Computed values

Compound; Symmetry; System; measured; Functional; Remark; Result
Fe₂AsBr; P6̄m2; at 5 GPa; -; GGA-PBEsol; -; "density of states within about 0.2 eV of the Fermi level 0.930 states/eV per atom; mean Fermi velocity 2.064 10⁵ m/s; spin polarisation near the Fermi level -51.50 %; largest spin moment on one atom 1.817 μB"
delafossite copper indium oxide; -; -; -; PBE0; -; computed smallest direct gap 3.150 eV
WTe₂ (tungsten ditelluride); -; sheet, +0.8% biaxial strain in its plane; -; GGA-PBE; -; density of states within about 0.2 eV of the Fermi level 0.156 states/eV per atom
In₂Ga₂AsBi₃; R3m; -; -; PBE+D3(BJ); -; "shear modulus (Hill average) 15.49 GPa; Young's modulus (Hill average) 41.31 GPa; elastic constant C11 62.85 GPa; elastic constant C12 36.82 GPa; elastic constant C13 23.61 GPa; elastic constant C33 77.91 GPa"
CuGaS2; P3m1; +2% biaxial strain in the (0001) plane; unstrained CuGaS2 (I-42d): volume = 18.72 Å³/atom (diffraction); PET-OMat-S (machine-learned potential); -; volume 20.0 Å³ per atom
C15 CaAl₂; Fd3̄m; -; -; GGA-PBE; -; density of states within about 0.2 eV of the Fermi level 0.474 states/eV per atom
ordered In₀.₅Al₀.₅BP₂; R3m; -; -; GGA-PBE; -; "density 3.453 g/cm³; mean distance to the nearest neighbour 2.126 Å; lattice constant a 3.613 Å; lattice constant c 36.66 Å"
rocksalt cesium chloride; -; -; CsCl (Pm-3m): highest zone-centre phonon = 101 cm⁻¹ (film, far-infrared transmission); PBEsol+D3; without LO-TO splitting; top optical phonon 102 cm⁻¹
LiMnAsO₄ (lithium manganese arsenate); I4̄; -1.6% uniaxial strain along [001]; -; GGA-PBE; -; volume 14.0 Å³ per atom
TaCo3; P63/mmc; at 5 GPa; TaCo3 (Pm-3m) at ambient pressure: volume = 12.36 Å³/atom (diffraction); EAM (force field); -; volume 12.0 Å³ per atom
CuAu-ordered Ga₀.₅Al₀.₅As; -; +1% uniaxial strain along [001]; -; LDA; doubtful; mean electronic relative permittivity 11.53
ZrSn₂S₆; -; sheet, on the lattice of TiSn2S6; -; HSE03; -; computed smallest direct gap 2.081 eV
Na₂CO₃ (sodium carbonate); C2/m; +3% uniaxial strain along [001], other dimensions held; -; revPBE; -; computed band gap 4.21 eV
InGaPSb; P3m1; -0.5% biaxial strain in the (0001) plane; -; LDA (VWN); -; computed band gap 0.00 eV
Cs₂KCrO₃; P2₁3; -; -; r²SCAN; -; largest spin moment on one atom 2.690 μB
ZnCd5Se5Te; Cm; -; -; PET-MAD-S 1.6 (machine-learned potential); -; bulk modulus 47 GPa
LaGaAs; I-4m2; -1% biaxial strain in the (100) plane; -; GGA-PBEsol; -; volume 22.8 Å³ per atom
HfWO₅; Pm; -; -; GGA-PBE; -; energy of formation -2.65 eV per atom
SnGe₄Si; C2; +3.6% shear strain between [100] and [010]; -; GFN1-xTB (tight binding); -; "energy relative to the unstrained cell 4.123 meV/atom; shear stress 1.634 GPa"
Na₅InSe₂S₂; P2₁; -; -; GGA-PBE; -; computed band gap 1.80 eV
TiVCo₂; Pmm2; -1.2% biaxial strain in the (001) plane; -; PET-OMAD-S (machine-learned potential); -; "energy relative to the unstrained cell 3.828 meV/atom; mean in-plane stress, positive in tension -4.393 GPa"
B₂PN; -; sheet, -0.8% uniaxial strain along a shortest lattice vector; -; LAK; -; ionization potential 4.92 eV
MgLa₂TiO₆; R3̄; -; MgLa2TiO6 (P21/c): static permittivity = 29 (ceramic, microwave frequency); GGA-PBE; -; static permittivity 78.0
TlNb₄O₅F; P4/mmm; -; -; SCAN; -; density of states within about 0.4 eV of the Fermi level 0.203 states/eV per atom
ZrTi2O6; C2; -1.5% biaxial strain in the (100) plane; -; LDA; -; mean electron mass 1.31 electron masses
TiSSe; P3m1; -; -; LDA; -; volume 19.2 Å³ per atom
Mn3Al; I4/mmm; -1% biaxial strain in the (001) plane; -; GGA-PBE; -; "density of states within about 0.2 eV of the Fermi level 0.951 states/eV per atom; mean Fermi velocity 2.618 10⁵ m/s; spin polarisation near the Fermi level -47.69 %; largest spin moment on one atom 2.426 μB"
Si₂C₃; R3m; at 1.5 GPa; -; r2SCAN+rVV10; -; "lattice constant a 2.768 Å; mean distance to the nearest neighbour 1.730 Å; shortest distance from Si to its first shell of neighbours 1.769 Å; longest distance from Si to its first shell of neighbours 2.363 Å"
ordered CdSe₀.₅Te₀.₅; P4̄m2; -; -; GGA-PBEsol; -; "shear modulus (Hill average) 14.53 GPa; Young's modulus (Hill average) 39.46 GPa; elastic constant C11 71.21 GPa; elastic constant C12 28.62 GPa; elastic constant C13 40.49 GPa"
h-TiAl₂; -; +2.25% uniaxial strain along [001], other dimensions held; -; GGA-PBEsol; -; "density of states within about 0.2 eV of the Fermi level 0.439 states/eV per atom; energy relative to the unstrained cell 4.600 meV/atom; uniaxial stress, positive in tension 4.224 GPa"
magnetite (Fe3O4); Fd-3m; -; ordered moment = 3.82 μB (single crystal, for Fe, 298 K, A (tetrahedral) site, 1.2% Ti, room temperature uncertain); GGA-PBEsol; not the ground state; "density of states within about 0.4 eV of the Fermi level 1.064 states/eV per atom; spin polarisation near the Fermi level -25.75 %; largest spin moment on one atom 3.655 μB"
CsKS; F4̄3m; -; -; LDA; -; "shear modulus (Hill average) 5.64 GPa; Young's modulus (Hill average) 15.48 GPa; elastic constant C11 32.47 GPa; elastic constant C12 14.03 GPa; elastic constant C44 4.02 GPa"